Calculated properties

crystal, space group, case, functional, remark, highest-frequency Γ mode without LO–TO splitting [cm-1], experimental value
SiGe, Pmma, -, PET-MAD-S 1.6 (machine-learned potential), without LO-TO splitting, 481, "Si0.5Ge0.5 (diamond-type random alloy, Fd-3m): highest zone-centre phonon = 490 cm⁻¹ (film, 300 K, Raman scattering)"
TiW intermetallic, #221, +1% (001) biaxial strain, PBEsol, without LO-TO splitting, 247, -